First-principles data

Q: What does MACE-MPA-0+D3(BJ) (machine-learned potential) give for hafnium germanate (Pmn2₁)?
A: The volume is 11.0 Å³ per atom.
As measured, HfGeO4 (I41/a) has a volume of 10.34 Å³/atom (diffraction).

Q: What does PBE+U give for Rb₃Co₂ZnF₉ (Cm)?
A: The energy of formation is -2.70 eV per atom.

Task: estimate the r2SCAN meta-GGA result for ordered HfS₀.₅Se₁.₅ (P3̄m1) (P-3m1 order with 12% unlike pairs) (remark: doubtful: it includes the strain energy of another functional's geometry).
Answer: energy of formation -1.61 eV per atom

Task: estimate the r2SCAN meta-GGA result for a freestanding sheet of lead monosulfide.
Answer: electron affinity 2.53 eV

Q: What does PET-OMAD-S (machine-learned potential) give for ZrTeO₄F₂ (Pmmm) (remark: without LO-TO splitting)?
A: The top optical phonon is 708 cm⁻¹.

Q: What does GGA-PBEsol give for LiYSeTe (P3m1)?
A: The elastic constant C33 is 73.40 GPa, the elastic constant C44 is 19.10 GPa, the Poisson's ratio (Hill average) is 0.245, the longitudinal speed of sound in a polycrystal is 3.802 km/s, the transverse speed of sound in a polycrystal is 2.208 km/s and the elastic Debye temperature is 249.0 K.

Q: What does TPSS give for a freestanding sheet of GeCrTe₃ (+2.4% biaxial strain in its plane)?
A: The computed band gap is 0.67 eV.

Q: What does PBEsol+D3 give for rubidium hexachlorostannate(IV) (Fm3̄m) (on the lattice of Rb2SnBr6)?
A: The computed smallest direct gap is 2.357 eV.

Q: What does GGA-PBEsol give for Pb₃HfNb₂O₉ (Cmmm) (+2.4% biaxial strain in the (001) plane, other dimensions held)?
A: The computed band gap is 0.00 eV.

Q: What does MACE-MPA-0 (machine-learned potential) give for Sr₂TiSnO₆ (I4/m) (-1.5% biaxial strain in the (100) plane)?
A: The energy relative to the unstrained cell is 5.796 meV/atom and the mean in-plane stress, positive in tension is -4.917 GPa.

Task: estimate the GGA-PBEsol result for NaSnN (P63mc) (-3% uniaxial strain along [0001], other dimensions held).
Answer: static permittivity 13.2

Task: estimate the PBE0@PBE result for ordered W₀.₅Mo₀.₅STe (P3m1).
Answer: computed band gap 1.14 eV

Task: estimate the GGA-PBEsol result for Cu5Co3 (Im-3m).
Answer: energy of formation 0.25 eV per atom

Task: estimate the r2SCAN meta-GGA result for ordered InSb₀.₂As₀.₈ (I4̄m2).
Answer: density 5.550 g/cm³, mean distance to the nearest neighbour 2.672 Å, lattice constant a 4.390 Å, lattice constant c 30.92 Å and mean distance from the Sb site to its 4 nearest neighbours 2.791 Å

Task: estimate the PET-OMat-S (machine-learned potential) result for wurtzite ZnTe (P63mc).
Answer: energy of formation -0.47 eV per atom
When ZnTe (zincblende (B3), F-43m) is measured, the formation enthalpy is -120 kJ/mol, or -0.624 eV/atom (298 K).

Task: estimate the r2SCAN meta-GGA result for HfTi₂NiSi₄ (Pm) (at 20 GPa).
Answer: density of states at the Fermi level 0.392 states/eV per atom